{"formula": "Co1 Cu1 Zr1", "sg": "Imma, No. 74", "xc": "r2SCAN meta-GGA", "volume [Å3/atom]": 14}
{"formula": "HoOF", "sg": "R-3m", "xc": "optB86b-vdW", "volume [Å3/atom]": 13}
{"formula": "I1 O4 P1 Sr2", "sg": "P2_1/c, No. 14", "xc": "r2SCAN meta-GGA", "volume [Å3/atom]": 20}
{"formula": "Al1 Bi1 Cd1 Te1", "sg": "Pmn2_1, No. 31", "xc": "r2SCAN meta-GGA", "volume [Å3/atom]": 34}
{"formula": "Ba2 O9 V3", "sg": "Cc, No. 9", "xc": "r²SCAN+U", "volume [Å3/atom]": 14, "experiment": "Ba2 O9 V3 (P21): volume 14.70 Å³/atom (diffraction)"}
{"formula": "Pb1 Pd1 Y1", "sg": "F-43m, No. 216", "xc": "r2SCAN meta-GGA", "volume [Å3/atom]": 25}
{"formula": "Se1 Ta1 Ti1", "sg": "P4/nmm, No. 129", "xc": "optB86b-vdW", "volume [Å3/atom]": 18}
{"formula": "P4 Ti7", "sg": "C2/m, No. 12", "xc": "r2SCAN meta-GGA", "volume [Å3/atom]": 15}
{"formula": "Nd3 O7 Ta1", "sg": "C222_1, No. 20", "xc": "r2SCAN meta-GGA", "volume [Å3/atom]": 15, "experiment": "volume 14.38 Å³/atom (298 K, diffraction)"}
{"formula": "Cs1 Fe1 O8 S2", "sg": "P-3, No. 147", "xc": "r²SCAN+U", "volume [Å3/atom]": 15}
{"formula": "La3 Mg7 Sn4", "sg": "C2/m, No. 12", "xc": "r²SCAN+rVV10", "volume [Å3/atom]": 26}
{"formula": "full-Heusler Co2FeSi", "xc": "r2SCAN meta-GGA", "volume [Å3/atom]": 11}
{"formula": "CoZr6Cl15", "sg": "Im-3m", "xc": "r²SCAN+rVV10", "volume [Å3/atom]": 24}
{"formula": "Hg3 Zr1", "sg": "Pm-3m, No. 221", "xc": "r2SCAN meta-GGA", "volume [Å3/atom]": 21, "experiment": "volume 20.79 Å³/atom (diffraction)"}
{"formula": "In3GaAl8P12", "sg": "P1", "xc": "r2SCAN meta-GGA", "volume [Å3/atom]": 22}
{"formula": "Be2 Zn1 Zr2", "sg": "Cmmm, No. 65", "xc": "r2SCAN meta-GGA", "volume [Å3/atom]": 15}
{"formula": "L12 TiIr3", "sg": "Pm-3m", "xc": "r2SCAN meta-GGA", "volume [Å3/atom]": 14, "experiment": "volume 14.21 Å³/atom (diffraction)"}
{"formula": "Al2 Ni3 Ti1", "sg": "P-3m1, No. 164", "xc": "r²SCAN+rVV10", "volume [Å3/atom]": 12}
{"formula": "Au2 Dy1 Si2", "sg": "I4/mmm, No. 139", "xc": "r2SCAN meta-GGA", "volume [Å3/atom]": 18, "experiment": "volume 18.06 Å³/atom (diffraction)"}
{"formula": "Cu3Co3Te2O12", "sg": "I213", "xc": "r²SCAN+U", "volume [Å3/atom]": 11}
{"formula": "Ba2 O5 W1", "sg": "Pnma, No. 62", "xc": "r2SCAN meta-GGA", "volume [Å3/atom]": 15}
{"formula": "Ca1 O4 Y2", "sg": "Fd-3m, No. 227", "xc": "HSEsol", "volume [Å3/atom]": 15}
{"formula": "Al1 Cs1 O4 Si1", "sg": "Pnma, No. 62", "xc": "r2SCAN meta-GGA", "volume [Å3/atom]": 16, "experiment": "Al1 Cs1 O4 Si1 (Pna21): volume 16.22 Å³/atom (diffraction)"}
{"formula": "Al2 Fe5 Si1", "sg": "I4/mmm, No. 139", "xc": "r2SCAN meta-GGA", "volume [Å3/atom]": 12}
{"formula": "Al1 Fe1 Tb1", "sg": "Amm2, No. 38", "xc": "r2SCAN meta-GGA", "volume [Å3/atom]": 19}
{"formula": "Ba7 Ge1 O16", "sg": "P1, No. 1", "case": "ISPIN = 1", "xc": "PBE0", "volume [Å3/atom]": 17}
{"formula": "Ba1 Pd1 Sn3", "sg": "I4mm, No. 107", "xc": "r2SCAN meta-GGA", "volume [Å3/atom]": 27}
{"formula": "Cu1 Rh2 Ti1", "sg": "P4/mmm, No. 123", "xc": "r2SCAN meta-GGA", "volume [Å3/atom]": 13}
{"formula": "Pt1 Sc1 Zn1", "sg": "Cmcm, No. 63", "xc": "r²SCAN+rVV10", "volume [Å3/atom]": 17}
{"formula": "lead metaantimonate (PbSb2O6)", "sg": "P-31m, No. 162", "xc": "r2SCAN meta-GGA", "volume [Å3/atom]": 15, "experiment": "volume 14.49 Å³/atom (diffraction)"}
{"formula": "Ag2 Al1 Ga1 O4", "sg": "P-3m1, No. 164", "xc": "r²SCAN+rVV10", "volume [Å3/atom]": 11}
{"formula": "Eu1 In2 Sn1 Zn1", "sg": "I4mm, No. 107", "xc": "r²SCAN+rVV10", "volume [Å3/atom]": 25}